C4H22Cl3O10Pr (P-1): calculated and measured properties

Volume
- calculated, r2SCAN+rVV10: 9.33 Å³/atom
- measured: 9.70 Å³/atom (293 K, diffraction)